DFT results

- hexagonal LuAuGe [P6<sub>3</sub>mc, #186], +0.75% uniaxial deformation along [11-20]: GGA-PBE lattice constant a 4.442 Å, c lattice constant 7.161 Å, density ρ 11.99 g cm⁻³, mean nearest-neighbour distance 2.750 Å, shortest Au–X distance (X in the first shell) 2.653 Å, maximum distance from Au to its first-shell neighbors 2.949 Å; vs experiment: unstrained LuAuGe (P63mc): a = 4.377, c = 7.117 Å (single crystal, 295 K, single-crystal X-ray diffraction)
- rhombohedral CoCuSi<sub>4</sub> [R-3m, #166], +1.5% (0001) biaxial strain: BLYP cell volume per atom 15.0 Å^3/atom
- orthorhombic SnMgO<sub>2</sub> [Aem2, #39]: rev-vdW-DF2 (remark: doubtful) reciprocal of the direction-averaged inverse hole effective mass 1.488 m_0
- orthorhombic TaW<sub>6</sub> [Fmmm, #69]: GGA-PBE enthalpy of formation -0.03 eV/atom